Relaxed structures from a DFT study of Pd on Mo's site in MoSe2 (P63/mmc)

They can include metastable forms and reference structures, such as a clean host or a free molecule. Learned potentials proposed many of the starting structures, and made any amorphous part.

A periodic cell (Mo37PdSe76, charge -1, atomic moments summing to 0.9 μB), relaxed in r2SCAN+rVV10:
114
Lattice="-11.5687 -8.5875 0 -13.2214 5.725 0 -6.6107 0 -13.0926" pbc="T T T"
Se -16.408 -7.622 -11.487
Se -24.78 -4.725 -11.478
Se -21.499 -4.692 -11.481
Se -18.2 -4.679 -11.475
Se -14.9 -4.715 -11.466
Se -26.392 -1.879 -11.499
Se -13.244 -1.856 -11.481
Se -9.96 -1.87 -11.495
Se -23.129 -1.838 -11.481
Se -19.845 -1.831 -11.482
Se -16.54 -1.836 -11.487
Se -24.805 1.009 -11.476
Se -21.493 1.027 -11.484
Se -18.196 1.018 -11.479
Se -14.886 1.003 -11.485
Se -11.612 0.995 -11.501
Se -8.347 1.012 -11.461
Se -16.49 3.836 -11.494
Se -19.842 3.894 -11.456
Pd -18.153 -7.252 -9.814
Mo -14.759 -6.634 -9.818
Mo -26.427 -3.781 -9.819
Mo -13.236 -3.757 -9.819
Mo -23.142 -3.747 -9.82
Mo -19.878 -3.724 -9.822
Mo -16.548 -3.718 -9.821
Mo -24.78 -0.903 -9.819
Mo -21.487 -0.866 -9.819
Mo -18.189 -0.888 -9.82
Mo -14.89 -0.89 -9.82
Mo -11.593 -0.904 -9.819
Mo -8.363 -0.913 -9.818
Mo -13.236 1.949 -9.82
Mo -23.154 1.965 -9.819
Mo -19.846 1.97 -9.819
Mo -16.529 1.951 -9.82
Mo -10.033 2.001 -9.819
Mo -18.089 4.794 -9.818
Se -21.499 -4.692 -8.159
Se -18.199 -4.689 -8.172
Se -14.901 -4.713 -8.173
Se -11.584 -4.716 -8.162
Se -13.244 -1.856 -8.159
Se -23.128 -1.838 -8.158
Se -19.844 -1.832 -8.158
Se -16.54 -1.837 -8.153
Se -6.621 -1.831 -8.181
Se -21.493 1.027 -8.154
Se -18.195 1.017 -8.16
Se -14.885 1.003 -8.155
Se -8.351 1.011 -8.173
Se -13.211 3.862 -8.161
Se -16.405 -7.625 -8.146
Se -26.391 -1.879 -8.138
Se -9.961 -1.871 -8.143
Se -11.613 0.995 -8.138
Se -16.489 3.835 -8.145
Se -18.177 -6.679 -4.939
Se -14.87 -6.677 -4.931
Se -11.568 -6.676 -4.928
Se -23.138 -3.814 -4.932
Se -19.831 -3.817 -4.942
Se -16.526 -3.817 -4.94
Se -13.221 -3.816 -4.931
Se -9.919 -3.816 -4.93
Se -21.486 -0.954 -4.934
Se -18.178 -0.954 -4.938
Se -14.871 -0.954 -4.931
Se -11.57 -0.955 -4.929
Se -8.265 -0.954 -4.935
Se -4.955 -0.955 -4.934
Se -19.833 1.91 -4.935
Se -16.525 1.909 -4.932
Se -13.221 1.91 -4.929
Se -9.916 1.908 -4.934
Se -14.872 4.772 -4.929
Mo -13.219 -7.632 -3.269
Mo -21.482 -4.769 -3.275
Mo -18.177 -4.769 -3.28
Mo -14.873 -4.767 -3.272
Mo -11.569 -4.768 -3.267
Mo -8.263 -4.77 -3.275
Mo -23.136 -1.907 -3.27
Mo -19.831 -1.908 -3.278
Mo -16.526 -1.909 -3.277
Mo -13.22 -1.91 -3.269
Mo -9.915 -1.908 -3.27
Mo -6.61 -1.907 -3.275
Mo -18.179 0.955 -3.275
Mo -14.873 0.955 -3.271
Mo -11.568 0.955 -3.271
Mo -8.261 0.954 -3.276
Mo -4.956 0.955 -3.275
Mo -16.525 3.817 -3.272
Mo -13.22 3.818 -3.269
Se -14.874 -6.678 -1.613
Se -11.566 -6.678 -1.607
Se -23.133 -3.817 -1.611
Se -19.829 -3.816 -1.619
Se -16.528 -3.815 -1.615
Se -13.22 -3.817 -1.605
Se -9.915 -3.817 -1.607
Se -6.612 -3.816 -1.615
Se -21.481 -0.953 -1.614
Se -18.179 -0.954 -1.617
Se -14.876 -0.955 -1.613
Se -11.567 -0.954 -1.609
Se -8.261 -0.953 -1.614
Se -4.959 -0.953 -1.614
Se -16.528 1.908 -1.614
Se -13.22 1.909 -1.61
Se -9.913 1.909 -1.616
Se -6.61 1.911 -1.618
Se -14.874 4.772 -1.609

A periodic cell (Mo37PdSe76, charge +1, atomic moments summing to 0.7 μB), relaxed in r2SCAN+rVV10 with forces of up to 0.10 eV/Å left:
114
Lattice="-11.5687 -8.5875 0 -13.2214 5.725 0 -6.6107 0 -13.0926" pbc="T T T"
Se -16.461 -7.65 -11.475
Se -24.803 -4.771 -11.488
Se -21.515 -4.759 -11.495
Se -14.878 -4.771 -11.486
Se -18.196 -4.736 -11.471
Se -26.422 -1.925 -11.498
Se -23.149 -1.891 -11.488
Se -19.857 -1.862 -11.507
Se -16.549 -1.869 -11.518
Se -13.246 -1.903 -11.488
Se -9.961 -1.921 -11.495
Se -11.616 0.943 -11.503
Se -8.342 0.941 -11.458
Se -24.806 0.96 -11.486
Se -21.5 0.97 -11.485
Se -18.203 0.969 -11.485
Se -14.893 0.96 -11.489
Se -19.854 3.839 -11.46
Se -16.525 3.803 -11.492
Mo -19.886 -3.756 -9.851
Pd -18.174 -7.11 -9.765
Mo -14.799 -6.674 -9.821
Mo -26.449 -3.825 -9.822
Mo -23.157 -3.802 -9.829
Mo -13.236 -3.807 -9.827
Mo -16.515 -3.743 -9.845
Mo -11.597 -0.955 -9.824
Mo -8.352 -0.975 -9.811
Mo -24.799 -0.95 -9.824
Mo -21.5 -0.935 -9.824
Mo -18.197 -0.943 -9.831
Mo -14.9 -0.944 -9.83
Mo -23.159 1.909 -9.822
Mo -19.853 1.917 -9.82
Mo -16.543 1.908 -9.824
Mo -13.243 1.91 -9.825
Mo -10.023 1.928 -9.823
Mo -18.138 4.755 -9.81
Se -18.193 -4.824 -8.294
Se -21.504 -4.751 -8.174
Se -14.891 -4.762 -8.174
Se -11.589 -4.766 -8.163
Se -23.148 -1.895 -8.163
Se -19.843 -1.891 -8.159
Se -16.549 -1.885 -8.153
Se -13.251 -1.904 -8.166
Se -21.501 0.964 -8.158
Se -18.2 0.96 -8.164
Se -14.892 0.954 -8.164
Se -19.854 3.829 -8.167
Se -13.227 3.817 -8.163
Se -16.426 -7.678 -8.123
Se -26.418 -1.923 -8.146
Se -9.973 -1.931 -8.145
Se -11.619 0.944 -8.144
Se -8.375 0.917 -8.147
Se -16.513 3.791 -8.146
Se -18.176 -6.68 -4.942
Se -14.869 -6.678 -4.937
Se -11.568 -6.678 -4.939
Se -23.137 -3.816 -4.941
Se -19.826 -3.819 -4.947
Se -16.527 -3.819 -4.944
Se -13.221 -3.816 -4.939
Se -9.916 -3.816 -4.937
Se -21.485 -0.953 -4.942
Se -18.177 -0.953 -4.943
Se -14.871 -0.954 -4.94
Se -11.569 -0.954 -4.937
Se -8.265 -0.955 -4.94
Se -4.955 -0.956 -4.94
Se -19.832 1.909 -4.941
Se -16.525 1.909 -4.94
Se -13.221 1.91 -4.938
Se -9.915 1.907 -4.941
Se -14.872 4.77 -4.937
Mo -13.218 -7.633 -3.28
Mo -21.481 -4.77 -3.285
Mo -18.176 -4.772 -3.283
Mo -14.872 -4.769 -3.28
Mo -11.568 -4.771 -3.28
Mo -8.262 -4.771 -3.281
Mo -23.135 -1.908 -3.282
Mo -19.83 -1.909 -3.287
Mo -16.526 -1.908 -3.284
Mo -13.22 -1.909 -3.279
Mo -9.915 -1.908 -3.279
Mo -6.61 -1.908 -3.282
Mo -18.179 0.955 -3.283
Mo -14.873 0.955 -3.281
Mo -11.568 0.956 -3.28
Mo -8.261 0.954 -3.283
Mo -4.956 0.954 -3.282
Mo -16.524 3.817 -3.28
Mo -13.219 3.818 -3.279
Se -14.872 -6.679 -1.622
Se -11.565 -6.679 -1.622
Se -23.132 -3.817 -1.623
Se -19.83 -3.817 -1.627
Se -16.527 -3.815 -1.624
Se -13.219 -3.817 -1.619
Se -9.916 -3.818 -1.62
Se -6.61 -3.817 -1.623
Se -21.48 -0.956 -1.624
Se -18.179 -0.955 -1.626
Se -14.876 -0.954 -1.623
Se -11.568 -0.953 -1.621
Se -8.261 -0.953 -1.623
Se -4.958 -0.955 -1.623
Se -16.527 1.907 -1.623
Se -13.22 1.91 -1.621
Se -9.913 1.911 -1.625
Se -6.609 1.908 -1.624
Se -14.873 4.772 -1.619

A periodic cell (Mo37PdSe76, charge +1, atomic moments summing to 0.7 μB), relaxed in r2SCAN+rVV10:
114
Lattice="-11.5687 -8.5875 0 -13.2214 5.725 0 -6.6107 0 -13.0926" pbc="T T T"
Se -16.438 -7.71 -11.503
Se -24.787 -4.781 -11.474
Se -21.499 -4.771 -11.47
Se -14.883 -4.776 -11.473
Se -18.201 -4.649 -11.509
Se -26.404 -1.927 -11.492
Se -23.139 -1.907 -11.475
Se -19.842 -1.862 -11.495
Se -16.52 -1.866 -11.495
Se -13.219 -1.913 -11.472
Se -9.927 -1.908 -11.481
Se -14.866 0.949 -11.475
Se -11.577 0.942 -11.481
Se -24.795 0.955 -11.477
Se -21.5 0.959 -11.475
Se -18.184 0.962 -11.474
Se -19.844 3.805 -11.468
Se -16.496 3.787 -11.496
Se -8.196 0.995 -11.336
Pd -17.808 -6.463 -9.889
Mo -14.826 -6.729 -9.829
Mo -26.435 -3.827 -9.815
Mo -23.148 -3.815 -9.812
Mo -16.544 -3.751 -9.831
Mo -13.227 -3.824 -9.817
Mo -19.895 -3.735 -9.818
Mo -24.789 -0.953 -9.814
Mo -14.873 -0.954 -9.813
Mo -11.57 -0.957 -9.806
Mo -8.291 -1.016 -9.786
Mo -21.493 -0.943 -9.813
Mo -18.179 -0.944 -9.816
Mo -23.152 1.91 -9.81
Mo -19.844 1.901 -9.81
Mo -16.518 1.902 -9.814
Mo -13.222 1.9 -9.809
Mo -9.981 1.912 -9.795
Mo -18.147 4.675 -9.817
Se -16.488 -7.691 -8.183
Se -14.896 -4.783 -8.179
Se -11.581 -4.773 -8.151
Se -18.213 -4.707 -8.184
Se -23.142 -1.905 -8.151
Se -13.226 -1.92 -8.152
Se -8.29 0.929 -8.153
Se -18.18 0.957 -8.153
Se -21.497 -4.758 -8.149
Se -26.422 -1.922 -8.145
Se -19.839 -1.866 -8.138
Se -16.526 -1.885 -8.144
Se -9.942 -1.925 -8.124
Se -14.872 0.947 -8.149
Se -11.591 0.939 -8.126
Se -21.5 0.956 -8.148
Se -19.828 3.796 -8.143
Se -16.498 3.792 -8.135
Se -13.222 3.81 -8.149
Se -18.175 -6.679 -4.93
Se -14.872 -6.681 -4.93
Se -11.566 -6.678 -4.929
Se -23.137 -3.816 -4.928
Se -19.828 -3.816 -4.932
Se -16.525 -3.817 -4.931
Se -13.221 -3.818 -4.93
Se -9.914 -3.817 -4.929
Se -21.484 -0.953 -4.929
Se -18.177 -0.953 -4.929
Se -14.873 -0.953 -4.93
Se -11.568 -0.954 -4.931
Se -8.26 -0.951 -4.932
Se -4.955 -0.953 -4.928
Se -19.831 1.909 -4.929
Se -16.526 1.91 -4.928
Se -13.221 1.911 -4.929
Se -9.912 1.908 -4.933
Se -14.873 4.772 -4.927
Mo -13.218 -7.632 -3.27
Mo -21.482 -4.771 -3.274
Mo -18.176 -4.771 -3.271
Mo -14.872 -4.772 -3.271
Mo -11.566 -4.77 -3.27
Mo -8.261 -4.77 -3.27
Mo -23.135 -1.907 -3.269
Mo -19.829 -1.908 -3.272
Mo -16.524 -1.909 -3.272
Mo -13.22 -1.908 -3.272
Mo -9.913 -1.906 -3.273
Mo -6.609 -1.907 -3.271
Mo -18.177 0.955 -3.27
Mo -14.873 0.955 -3.271
Mo -11.566 0.956 -3.273
Mo -8.26 0.956 -3.272
Mo -4.954 0.955 -3.269
Mo -16.524 3.818 -3.268
Mo -13.221 3.818 -3.269
Se -14.869 -6.68 -1.608
Se -11.566 -6.678 -1.61
Se -23.134 -3.818 -1.613
Se -19.83 -3.817 -1.615
Se -16.525 -3.817 -1.613
Se -13.221 -3.815 -1.613
Se -9.914 -3.814 -1.612
Se -6.609 -3.816 -1.611
Se -21.481 -0.954 -1.611
Se -18.177 -0.954 -1.613
Se -14.873 -0.954 -1.613
Se -11.566 -0.952 -1.615
Se -8.261 -0.952 -1.614
Se -4.957 -0.954 -1.61
Se -16.525 1.909 -1.611
Se -13.22 1.908 -1.612
Se -9.914 1.909 -1.615
Se -6.609 1.909 -1.612
Se -14.872 4.776 -1.607

A periodic cell (Mo17PdSe36, charge +1, atomic moments summing to 0.9 μB), relaxed in r2SCAN+rVV10:
54
Lattice="9.916 0 0 4.958 8.5875 0 0 0 13.0926" pbc="T T T"
Se 8.303 6.704 1.537
Se 1.709 0.876 1.638
Se 4.989 0.945 1.581
Se 3.27 3.799 1.629
Se 6.593 3.829 1.609
Se 9.877 3.91 1.635
Se 4.961 6.651 1.603
Se 11.569 6.71 1.579
Se 8.37 1.01 1.724
Mo 3.356 1.857 3.273
Mo 6.556 1.948 3.276
Pd 10.137 2.043 3.273
Mo 4.941 4.759 3.272
Mo 11.547 4.843 3.272
Mo 8.17 4.888 3.273
Mo 6.659 7.489 3.271
Mo 9.928 7.642 3.272
Mo 13.232 7.558 3.269
Se 8.369 1.011 4.822
Se 1.707 0.876 4.906
Se 3.27 3.799 4.916
Se 6.593 3.831 4.939
Se 9.878 3.913 4.91
Se 4.96 6.652 4.938
Se 4.985 0.943 4.965
Se 8.302 6.705 5.008
Se 11.573 6.713 4.965
Se 3.313 1.912 8.161
Se 6.623 1.912 8.16
Se 9.925 1.914 8.161
Se 4.963 4.773 8.163
Se 8.27 4.774 8.164
Se 11.576 4.776 8.161
Se 6.617 7.638 8.165
Se 9.928 7.641 8.166
Se 13.231 7.641 8.16
Mo 1.664 0.963 9.819
Mo 4.972 0.965 9.818
Mo 8.279 0.964 9.819
Mo 3.315 3.823 9.819
Mo 6.621 3.823 9.819
Mo 9.928 3.824 9.818
Mo 4.968 6.687 9.819
Mo 8.276 6.688 9.819
Mo 11.584 6.689 9.819
Se 3.314 1.912 11.477
Se 6.622 1.912 11.478
Se 9.926 1.914 11.477
Se 4.962 4.773 11.475
Se 8.27 4.774 11.473
Se 11.576 4.775 11.476
Se 6.617 7.637 11.474
Se 9.928 7.64 11.471
Se 13.231 7.641 11.478

A periodic cell (Mo17PdSe36, charge +2), relaxed in HSE06:
54
Lattice="9.916 0 0 4.958 8.5875 0 0 0 13.0926" pbc="T T T"
Se 8.306 6.709 1.524
Se 4.977 0.94 1.604
Se 3.282 3.804 1.649
Se 6.603 3.82 1.624
Se 4.958 6.663 1.621
Se 11.561 6.706 1.602
Se 1.719 0.862 1.675
Se 8.351 0.999 1.741
Se 9.871 3.93 1.667
Mo 3.357 1.861 3.274
Mo 6.556 1.935 3.273
Pd 10.115 2.036 3.273
Mo 4.959 4.768 3.272
Mo 11.553 4.843 3.271
Mo 8.156 4.931 3.272
Mo 6.687 7.456 3.273
Mo 9.909 7.633 3.272
Mo 13.222 7.559 3.272
Se 8.352 0.998 4.803
Se 1.716 0.863 4.873
Se 4.977 0.939 4.942
Se 3.281 3.804 4.895
Se 6.605 3.82 4.921
Se 9.872 3.933 4.875
Se 4.957 6.661 4.923
Se 11.562 6.705 4.942
Se 8.307 6.707 5.02
Se 3.313 1.912 8.184
Se 6.622 1.913 8.184
Se 9.927 1.914 8.185
Se 4.964 4.774 8.186
Se 8.271 4.775 8.186
Se 11.578 4.776 8.183
Se 6.619 7.639 8.188
Se 9.929 7.642 8.188
Se 13.231 7.641 8.184
Mo 1.666 0.964 9.82
Mo 4.973 0.966 9.818
Mo 8.279 0.965 9.819
Mo 3.317 3.824 9.819
Mo 6.624 3.825 9.82
Mo 9.93 3.826 9.818
Mo 4.97 6.688 9.819
Mo 8.278 6.69 9.819
Mo 11.585 6.689 9.82
Se 3.315 1.913 11.455
Se 6.622 1.912 11.454
Se 9.926 1.915 11.453
Se 4.964 4.774 11.452
Se 8.273 4.775 11.45
Se 11.576 4.775 11.454
Se 6.618 7.638 11.452
Se 9.93 7.641 11.45
Se 13.231 7.641 11.454

A periodic cell (Mo17PdSe36, charge +1, net moment 1 μB), relaxed in HSE06:
54
Lattice="9.916 0 0 4.958 8.5875 0 0 0 13.0926" pbc="T T T"
Se 1.856 0.808 1.489
Se 4.986 0.926 1.598
Se 8.179 0.949 1.561
Se 8.324 6.619 1.601
Se 11.548 6.644 1.632
Se 4.949 6.665 1.61
Se 3.23 3.816 1.665
Se 6.592 3.859 1.651
Se 9.869 3.757 1.784
Pd 10.037 1.443 3.045
Mo 3.321 1.855 3.244
Mo 6.686 7.596 3.213
Mo 13.19 7.649 3.232
Mo 6.553 1.949 3.251
Mo 4.917 4.774 3.272
Mo 11.505 4.809 3.345
Mo 9.93 7.624 3.275
Mo 8.204 4.835 3.352
Se 8.327 1.065 4.792
Se 1.717 0.906 4.853
Se 4.973 0.94 4.909
Se 3.264 3.792 4.913
Se 6.556 3.832 4.937
Se 4.958 6.717 4.866
Se 11.596 6.742 4.926
Se 8.265 6.737 4.957
Se 9.866 4.052 5.072
Se 3.303 1.914 8.168
Se 6.61 1.916 8.168
Se 9.916 1.915 8.17
Se 4.953 4.782 8.168
Se 8.257 4.779 8.168
Se 11.567 4.78 8.165
Se 6.608 7.642 8.171
Se 9.916 7.641 8.168
Se 13.221 7.645 8.168
Mo 1.656 0.966 9.807
Mo 4.962 0.966 9.802
Mo 8.268 0.968 9.805
Mo 3.306 3.83 9.801
Mo 6.611 3.83 9.803
Mo 9.918 3.83 9.799
Mo 4.959 6.692 9.804
Mo 8.267 6.689 9.802
Mo 11.572 6.691 9.802
Se 3.308 1.919 11.436
Se 6.608 1.918 11.436
Se 9.916 1.919 11.439
Se 4.952 4.779 11.437
Se 8.263 4.776 11.436
Se 11.564 4.778 11.437
Se 6.611 7.636 11.436
Se 9.916 7.639 11.436
Se 13.218 7.641 11.438

A periodic cell (Mo17PdSe36), relaxed in HSE06:
54
Lattice="9.916 0 0 4.958 8.5875 0 0 0 13.0926" pbc="T T T"
Se 1.899 0.795 1.475
Se 5.01 0.929 1.6
Se 8.192 0.983 1.59
Se 6.555 3.874 1.643
Se 8.334 6.596 1.61
Se 11.556 6.643 1.633
Se 4.944 6.685 1.627
Se 3.216 3.815 1.67
Se 9.853 3.726 1.809
Pd 10.086 1.398 3.056
Mo 3.339 1.848 3.242
Mo 6.719 7.598 3.211
Mo 13.177 7.664 3.24
Mo 6.541 1.999 3.26
Mo 4.899 4.785 3.275
Mo 8.152 4.804 3.348
Mo 11.481 4.809 3.342
Mo 9.941 7.613 3.274
Se 8.351 1.107 4.77
Se 1.757 0.883 4.857
Se 4.987 0.938 4.91
Se 3.248 3.787 4.902
Se 4.959 6.739 4.855
Se 8.271 6.715 4.947
Se 11.595 6.734 4.928
Se 6.517 3.852 4.951
Se 9.847 4.018 5.059
Se 3.303 1.916 8.167
Se 6.61 1.918 8.166
Se 9.917 1.916 8.167
Se 4.95 4.784 8.165
Se 8.257 4.78 8.165
Se 11.565 4.781 8.161
Se 6.607 7.642 8.169
Se 9.917 7.642 8.166
Se 13.219 7.646 8.165
Mo 1.656 0.966 9.805
Mo 4.962 0.967 9.801
Mo 8.267 0.969 9.803
Mo 3.304 3.831 9.8
Mo 6.609 3.832 9.802
Mo 9.917 3.83 9.797
Mo 4.956 6.693 9.802
Mo 8.266 6.689 9.8
Mo 11.571 6.69 9.801
Se 3.308 1.92 11.435
Se 6.608 1.92 11.436
Se 9.916 1.92 11.44
Se 4.95 4.78 11.437
Se 8.262 4.776 11.436
Se 11.562 4.778 11.438
Se 6.61 7.636 11.435
Se 9.916 7.639 11.435
Se 13.217 7.643 11.439

A periodic cell (Mo17PdSe36, charge -1, net moment 1 μB), relaxed in HSE06 with forces of up to 0.11 eV/Å left:
54
Lattice="9.916 0 0 4.958 8.5875 0 0 0 13.0926" pbc="T T T"
Se 1.865 0.851 1.516
Se 4.986 0.915 1.569
Se 8.127 0.945 1.568
Se 8.326 6.609 1.614
Se 11.535 6.627 1.627
Se 4.957 6.705 1.63
Se 3.257 3.836 1.666
Se 6.593 3.873 1.653
Se 9.883 3.683 1.824
Pd 9.976 1.326 3.063
Mo 3.398 1.889 3.241
Mo 6.723 7.619 3.219
Mo 13.144 7.644 3.234
Mo 6.501 1.963 3.251
Mo 4.93 4.801 3.272
Mo 8.197 4.814 3.348
Mo 11.531 4.812 3.34
Mo 9.929 7.616 3.275
Se 1.725 0.956 4.824
Se 8.281 1.065 4.779
Se 4.974 0.929 4.94
Se 3.292 3.808 4.902
Se 6.55 3.848 4.931
Se 8.271 6.722 4.947
Se 11.578 6.721 4.935
Se 4.964 6.753 4.852
Se 9.873 3.975 5.06
Se 3.305 1.919 8.166
Se 6.612 1.92 8.166
Se 9.917 1.917 8.165
Se 4.954 4.787 8.163
Se 8.261 4.78 8.161
Se 11.567 4.78 8.159
Se 6.608 7.645 8.167
Se 9.918 7.643 8.165
Se 13.222 7.648 8.165
Mo 1.657 0.968 9.805
Mo 4.963 0.968 9.802
Mo 8.268 0.97 9.805
Mo 3.307 3.833 9.801
Mo 6.612 3.834 9.802
Mo 9.919 3.831 9.797
Mo 4.959 6.695 9.803
Mo 8.267 6.689 9.8
Mo 11.573 6.689 9.801
Se 3.309 1.922 11.437
Se 6.61 1.922 11.437
Se 9.917 1.921 11.442
Se 4.954 4.783 11.439
Se 8.266 4.777 11.439
Se 11.564 4.778 11.439
Se 6.613 7.639 11.438
Se 9.917 7.639 11.435
Se 13.218 7.643 11.44

A periodic cell (Mo17PdSe36, charge -2), relaxed in HSE06:
54
Lattice="9.916 0 0 4.958 8.5875 0 0 0 13.0926" pbc="T T T"
Se 9.89 3.934 1.479
Se 4.97 0.935 1.578
Se 3.325 3.838 1.616
Se 6.567 3.852 1.599
Se 8.278 6.716 1.584
Se 11.568 6.706 1.585
Se 1.709 1.003 1.725
Se 8.234 1.037 1.736
Se 4.969 6.769 1.675
Mo 8.215 4.806 3.183
Mo 11.583 4.806 3.192
Mo 3.427 1.945 3.281
Mo 6.483 1.974 3.28
Mo 4.951 4.818 3.254
Mo 6.738 7.631 3.3
Mo 9.925 7.614 3.251
Mo 13.118 7.627 3.292
Pd 9.923 1.282 3.449
Se 9.9 3.654 4.691
Se 3.294 3.864 4.871
Se 6.607 3.882 4.88
Se 8.328 6.611 4.906
Se 11.523 6.612 4.904
Se 4.971 6.724 4.892
Se 1.845 0.895 4.977
Se 4.966 0.917 4.965
Se 8.091 0.927 4.962
Se 3.311 1.924 8.187
Se 6.609 1.925 8.187
Se 9.917 1.925 8.178
Se 4.957 4.787 8.181
Se 8.267 4.78 8.182
Se 11.564 4.779 8.182
Se 6.612 7.641 8.184
Se 9.917 7.644 8.187
Se 13.22 7.644 8.182
Mo 1.657 0.971 9.818
Mo 4.963 0.969 9.825
Mo 8.269 0.972 9.818
Mo 3.308 3.836 9.822
Mo 6.614 3.837 9.822
Mo 9.918 3.833 9.827
Mo 4.961 6.695 9.821
Mo 8.267 6.69 9.823
Mo 11.573 6.689 9.824
Se 3.304 1.92 11.46
Se 6.616 1.921 11.46
Se 9.917 1.919 11.46
Se 4.957 4.788 11.463
Se 8.264 4.781 11.469
Se 11.566 4.781 11.469
Se 6.61 7.647 11.458
Se 9.918 7.64 11.461
Se 13.222 7.648 11.46

A periodic cell (Mo17PdSe36, charge -3, net moment 1 μB), relaxed in HSE06 with forces of up to 0.14 eV/Å left:
54
Lattice="9.916 0 0 4.958 8.5875 0 0 0 13.0926" pbc="T T T"
Se 9.892 3.957 1.48
Se 4.976 0.929 1.558
Se 3.303 3.818 1.634
Se 6.576 3.839 1.614
Se 8.276 6.731 1.583
Se 11.573 6.731 1.579
Se 1.71 0.994 1.721
Se 8.24 1.036 1.734
Se 4.966 6.748 1.679
Mo 8.233 4.837 3.189
Mo 11.551 4.853 3.196
Mo 3.447 1.891 3.286
Mo 6.475 1.933 3.285
Mo 4.947 4.805 3.258
Mo 6.727 7.63 3.303
Mo 9.931 7.629 3.254
Mo 13.127 7.634 3.296
Pd 9.927 1.291 3.443
Se 9.902 3.683 4.71
Se 3.271 3.846 4.86
Se 6.615 3.869 4.873
Se 8.326 6.627 4.917
Se 11.528 6.638 4.921
Se 4.966 6.706 4.894
Se 1.839 0.891 4.98
Se 4.972 0.909 4.994
Se 8.104 0.93 4.968
Se 3.315 1.927 8.193
Se 6.612 1.928 8.192
Se 9.916 1.929 8.188
Se 4.956 4.775 8.177
Se 8.264 4.781 8.186
Se 11.566 4.778 8.187
Se 6.606 7.64 8.194
Se 9.912 7.644 8.191
Se 13.221 7.645 8.193
Mo 1.667 0.98 9.815
Mo 4.973 0.975 9.82
Mo 8.268 0.977 9.815
Mo 3.312 3.839 9.818
Mo 6.612 3.843 9.819
Mo 9.916 3.847 9.823
Mo 4.963 6.664 9.82
Mo 8.262 6.683 9.82
Mo 11.563 6.685 9.819
Se 3.309 1.922 11.445
Se 6.618 1.924 11.445
Se 9.917 1.923 11.444
Se 6.605 7.646 11.443
Se 9.912 7.642 11.448
Se 13.222 7.648 11.442
Se 4.956 4.775 11.462
Se 8.26 4.783 11.456
Se 11.571 4.78 11.454

A periodic cell (Mo17PdSe36, charge -4), relaxed in HSE06:
54
Lattice="9.916 0 0 4.958 8.5875 0 0 0 13.0926" pbc="T T T"
Se 11.571 6.705 1.548
Se 8.197 0.826 1.589
Se 4.95 0.914 1.59
Se 6.64 3.804 1.646
Se 9.964 3.992 1.587
Se 8.278 6.746 1.628
Se 3.305 3.761 1.691
Se 5.027 6.647 1.671
Se 1.599 0.989 1.812
Pd 9.361 2.239 3.148
Mo 8.294 4.877 3.247
Mo 3.425 1.815 3.324
Mo 6.543 1.831 3.254
Mo 4.99 4.733 3.285
Mo 11.621 4.914 3.27
Mo 13.203 7.484 3.264
Mo 6.678 7.58 3.337
Mo 9.964 7.63 3.285
Se 8.315 0.879 4.833
Se 9.984 3.866 4.843
Se 3.3 3.79 4.896
Se 6.67 3.79 4.873
Se 4.99 6.629 4.924
Se 1.769 0.876 5.013
Se 5.025 0.908 4.983
Se 8.323 6.67 4.951
Se 11.587 6.71 4.998
Se 3.313 1.902 8.179
Se 6.629 1.895 8.185
Se 9.938 1.912 8.191
Se 4.967 4.769 8.175
Se 8.261 4.764 8.187
Se 11.588 4.765 8.183
Se 6.616 7.622 8.163
Se 9.929 7.629 8.185
Se 13.228 7.625 8.176
Mo 1.68 0.923 9.819
Mo 8.29 0.943 9.825
Mo 4.972 0.954 9.826
Mo 3.325 3.818 9.827
Mo 6.61 3.813 9.825
Mo 9.934 3.841 9.831
Mo 4.97 6.681 9.825
Mo 8.255 6.68 9.822
Mo 11.588 6.666 9.827
Se 3.311 1.898 11.47
Se 6.629 1.896 11.471
Se 9.941 1.906 11.459
Se 4.969 4.77 11.476
Se 8.256 4.77 11.463
Se 11.592 4.766 11.47
Se 6.619 7.631 11.484
Se 9.926 7.63 11.465
Se 13.228 7.629 11.471

A periodic cell (Mo17PdSe36, charge -2, net moment 2 μB), relaxed in HSE06:
54
Lattice="9.916 0 0 4.958 8.5875 0 0 0 13.0926" pbc="T T T"
Se 4.994 0.925 1.536
Se 9.893 3.98 1.496
Se 6.577 3.834 1.622
Se 8.278 6.742 1.586
Se 11.58 6.764 1.57
Se 1.726 0.965 1.707
Se 8.251 1.039 1.722
Se 3.25 3.787 1.666
Se 4.959 6.72 1.675
Mo 8.232 4.855 3.196
Mo 11.51 4.919 3.211
Mo 3.463 1.811 3.288
Mo 6.478 1.918 3.285
Mo 4.934 4.781 3.26
Mo 6.707 7.595 3.302
Mo 13.153 7.632 3.294
Mo 9.942 7.655 3.259
Pd 9.946 1.313 3.422
Se 9.908 3.749 4.725
Se 3.227 3.814 4.836
Se 6.616 3.861 4.867
Se 8.326 6.643 4.922
Se 4.953 6.681 4.898
Se 11.542 6.683 4.941
Se 1.837 0.876 4.979
Se 4.994 0.906 5.018
Se 8.136 0.948 4.959
Se 3.309 1.922 8.18
Se 6.61 1.924 8.182
Se 9.917 1.925 8.176
Se 4.955 4.784 8.175
Se 8.267 4.779 8.176
Se 11.563 4.78 8.175
Se 6.611 7.64 8.179
Se 9.916 7.643 8.182
Se 13.221 7.645 8.177
Mo 1.657 0.969 9.813
Mo 4.963 0.969 9.819
Mo 8.27 0.972 9.815
Mo 3.307 3.834 9.816
Mo 6.614 3.836 9.817
Mo 9.918 3.835 9.822
Mo 4.96 6.693 9.817
Mo 8.267 6.688 9.819
Mo 11.573 6.691 9.818
Se 3.304 1.92 11.455
Se 6.614 1.921 11.455
Se 9.918 1.92 11.456
Se 4.955 4.785 11.458
Se 8.262 4.781 11.464
Se 11.568 4.782 11.463
Se 6.609 7.645 11.454
Se 9.917 7.641 11.456
Se 13.222 7.647 11.455
